{"formula": "LaCu2InO4", "sg": "P-3m1", "case": "+3% biaxial strain in the (0001) plane", "xc": "HSE", "volume [Å³ per atom]": 17}
{"formula": "Sn3GeO8", "sg": "No. 148", "xc": "DFT-LDA", "volume [Å³ per atom]": 10}
{"formula": "CdHgC4N4Se3S", "sg": "No. 1", "xc": "r²SCAN", "volume [Å³ per atom]": 22}
{"formula": "LiBaScP2", "sg": "I-4m2", "xc": "r2SCAN0", "volume [Å³ per atom]": 24}
{"formula": "AuRhIn2", "sg": "No. 123", "xc": "vdW-DF3-opt1", "volume [Å³ per atom]": 18}
{"formula": "Al2SnSe", "sg": "I-42d", "xc": "r²SCAN", "volume [Å³ per atom]": 27}
{"formula": "SnGeSi", "sg": "No. 164", "xc": "AM05", "volume [Å³ per atom]": 26}
{"formula": "Ca3InO", "sg": "Pm-3m", "xc": "r2SCAN+rVV10", "volume [Å³ per atom]": 23}
{"formula": "CsRb2At3", "sg": "P-3m1", "xc": "GGA-PBEsol", "volume [Å³ per atom]": 54}
{"formula": "WRu3Si2", "sg": "P4/mmm", "xc": "r²SCAN", "volume [Å³ per atom]": 13}
{"formula": "LaSi5", "sg": "No. 71", "xc": "HSE", "volume [Å³ per atom]": 18}
{"formula": "AuNi2Sn", "sg": "No. 123", "xc": "N12", "volume [Å³ per atom]": 14}
{"formula": "Nb", "sg": "No. 70", "case": "pressure: 9 GPa", "xc": "PET-MAD-S 1.6 (machine-learned potential)", "volume [Å³ per atom]": 17, "measured": "Nb (Im-3m) at ambient pressure: volume = 18.07 Å³/atom (diffraction)"}
{"formula": "Cu2ZnSiSSe3", "sg": "No. 8", "case": "+1.6% isotropic strain within the (001) plane", "xc": "PET-OMat-S+D3(BJ) (machine-learned potential)", "volume [Å³ per atom]": 20}
{"formula": "RuNi2Al3", "sg": "No. 123", "xc": "SevenNet-0 (machine-learned potential)", "volume [Å³ per atom]": 13}
{"formula": "CsHO", "sg": "Cmc21", "xc": "r²SCAN", "volume [Å³ per atom]": 19}
{"formula": "In7PSb6", "sg": "No. 119", "xc": "r2SCAN+SOC", "volume [Å³ per atom]": 34}
{"formula": "YGe3", "sg": "Cmcm", "case": "-1% uniaxial strain along [010]", "xc": "GGA-PBEsol", "volume [Å³ per atom]": 20}
{"formula": "GeSe2", "sg": "No. 122", "case": "+1.5% isotropic strain within the (110) plane", "xc": "r²SCAN", "volume [Å³ per atom]": 29}
{"formula": "CaSbS2Br", "sg": "No. 12", "xc": "optB88-vdW", "volume [Å³ per atom]": 27}
{"formula": "YScIn2N4", "sg": "C2/m", "case": "+2.4% biaxial strain in the (001) plane", "xc": "r²SCAN", "volume [Å³ per atom]": 13}
{"formula": "SnPbGe2CSi3", "sg": "No. 6", "xc": "MACE-MPA-0 (machine-learned potential)", "remark": "doubtful: it relaxed to a cell whose proportions differ from the given one's by over 8%", "volume [Å³ per atom]": 22}
{"formula": "GaAl2Sb3", "sg": "No. 157", "xc": "PET-MAD-S 1.6 (machine-learned potential)", "volume [Å³ per atom]": 29}
{"formula": "ZrCoZn", "sg": "No. 63", "case": "uniaxially strained by -0.8% along [001]", "xc": "HSE", "volume [Å³ per atom]": 15}